Task: estimate the PBE result for AlI3O9 in P63.
Answer: mean atomic volume 15 Å^3/atom

Q: What does PBE give for Fe$_2$Mn in #69?
A: The a-axis lattice constant is 2.796 angstrom, the lattice parameter b is 3.985 angstrom, the c-axis length is 12.06 angstrom, the ρ is 8.233 g/cm³, the average nearest-neighbor distance is 2.434 angstrom and the min. Fe–1NN distance is 2.434 angstrom.

Task: estimate the optB88-vdW result for Pt2Si in P-62m (at 5 GPa).
Answer: mean density of states in a window of roughly ±0.2 eV centred on E$_F$ 0.213 states/eV per atom

Q: What does r2SCAN give for Ti2TaNbN4 in P2/m (at 8 GPa)?
A: The mean density of states in a window of roughly ±0.2 eV centred on E$_F$ is 0.412 states/eV per atom.

Q: What does PBEsol give for Mn$_2$O$_6$ScY in #164?
A: The mean density of states in a window of roughly ±0.2 eV centred on E$_F$ is 0.135 states/eV per atom and the largest local spin magnetic moment μ$_{spin}$ is 3.529 μ_B.

Q: What does PBEsol give for Hf4CrN5 in I4/m (-2% biaxial strain in the (001) plane)?
A: The magnetization M is 0.2 μB per atom.

Task: estimate the PBE result for MgO$_6$Zn$_5$ in #156 (under biaxial strain of -0.8% in the (10$\bar{1}$0) plane) (remark: doubtful: the differences between the cells may be largely numerical noise or rounding).
Answer: electron effective mass m* 0.18 m_e

Task: estimate the PBEsol result for a sheet of InS.
Answer: theoretical energy gap 1.9 eV

Q: What does PBE give for Ni$_4$Sc$_3$Si$_4$ in #71?
A: The largest local spin magnetic moment μ$_{spin}$ is 0.000 μ_B.

Q: What does r2SCAN give for SrB6 in Pm-3m?
A: The mean atomic volume is 10 Å^3/atom.

Task: estimate the LDA result for Ba$_2$Cs in #194.
Answer: formation enthalpy 0.2 eV/atom

Task: estimate the PBEsol result for AlO$_4$ScZn in #160.
Answer: reciprocal of the direction-averaged inverse hole effective mass 1.058 m_e

Task: estimate the r2SCAN+rVV10 result for C$_4$Ta$_3$W in #10 (remark: doubtful: it includes the strain energy of another functional's geometry).
Answer: energy relative to the C2/m ordering with 46% unlike pairs 8.327 meV per atom

Task: estimate the LDA result for InN$_7$Sc$_6$ in #71 (under 9 GPa pressure).
Answer: longest N bond length in the first coordination shell 2.271 angstrom and ΔV/V -3.672 %

Task: estimate the PBE result for Sr2ZnS3 in Pnma (-1.2% biaxial strain in the (001) plane).
Answer: a-axis lattice constant 8.433 angstrom, lattice parameter b 4.045 angstrom, c-axis length 16.67 angstrom, ρ 3.934 g/cm³, average nearest-neighbor distance 2.564 angstrom and min. S–1NN distance 2.337 angstrom
In experiments on Sr2ZnS3 (Pnma), a = 8.458, b = 4.069, c = 16.401 Å (powder, on the paper's own axes).

Q: What does SevenNet-l3i5 (machine-learned potential) give for Bi$_2$O$_6$ScY in #156?
A: The mean atomic volume is 14 Å^3/atom.